Within DSH, sphalerite ZnSe (-3% [111] uniaxial strain) is found to have a computed smallest direct gap of 2.736 eV. In experiments on unstrained ZnSe (zincblende, F-43m), the band gap is 2.67 eV.
Within hybrid DFT (HSE06), SnNaI₃ (Cmc2₁) is found to have a computed smallest direct gap of 2.799 eV.
Within hybrid DFT (HSE06), SnAuAs (R3m) is found to have a computed smallest direct gap of 1.389 eV.
Ge4S3Te (C2/m) was studied in TASK, where its computed smallest direct gap equals 0.426 eV.
ordered Ba₀.₇₅Ca₀.₂₅Te (Cmmm) was studied in hybrid DFT (HSE06), where its computed smallest direct gap equals 2.292 eV.
HfAg₂Cs₂Se₃S (P1) was studied in ωB97X, where its computed smallest direct gap equals 7.700 eV.
Ta₂SrO₆ (C2/m) (at the lattice parameters of CaTa₂O₆) was studied in DFT (r2SCAN), where its computed smallest direct gap equals 4.646 eV. As measured, unstrained Ta2SrO6 (orthorhombic, Pnma) has a band gap of 4.4 eV.
Within PBE0-1/3, AlAsO4 (F-43m) is found to have a computed smallest direct gap of 7.889 eV.
Within DFT-PBEsol, chalcopyrite BeGeN₂ (biaxially strained by +2.4% in the (001) plane) is found to have a computed smallest direct gap of 2.866 eV. In the lab, unstrained BeGeN2 (Pmc21) shows a band gap of 4.9 eV (powder, diffuse reflectance).
ScGa2AlN4 (P-4m2) (-3% biaxial strain in the (110) plane, other dimensions held) was studied in optB88-vdW, where its computed smallest direct gap equals 2.772 eV.
Within hybrid DFT (HSE06), Sr₂CaBr₆ (R-3m) is found to have a computed smallest direct gap of 5.558 eV.
Within MGGAC, ordered Si₀.₅Ge₀.₅ (P-4m2) (+2% [100] uniaxial strain) is found to have a computed smallest direct gap of 0.998 eV.
V₂Mg₃O₈ (Cmce) (+1% equibiaxial strain in (001), other strain components zero) was studied in hybrid DFT (HSE06), where its computed smallest direct gap equals 5.068 eV, its energy relative to the unstrained cell equals 1.868 meV/atom and its mean in-plane stress, positive in tension equals 2.656 GPa. Experimentally, unstrained V2Mg3O8 (Cmce) has an optical gap of 3.85 eV (fundamental absorption boundary, optical absorption).
B₄P₃N (Imm2) was studied in GW (G₀W₀@HSE06), where its computed smallest direct gap equals 1.479 eV.
Li₂RbCs₃P₂ (Pm) (+1.5% [100] uniaxial strain) was studied in HSEsol, where its computed smallest direct gap equals 1.511 eV.
PbSnBa₂O₆ (C2/m) (+1% [100] uniaxial strain) was studied in DFT (r2SCAN), where its computed smallest direct gap equals 0.641 eV.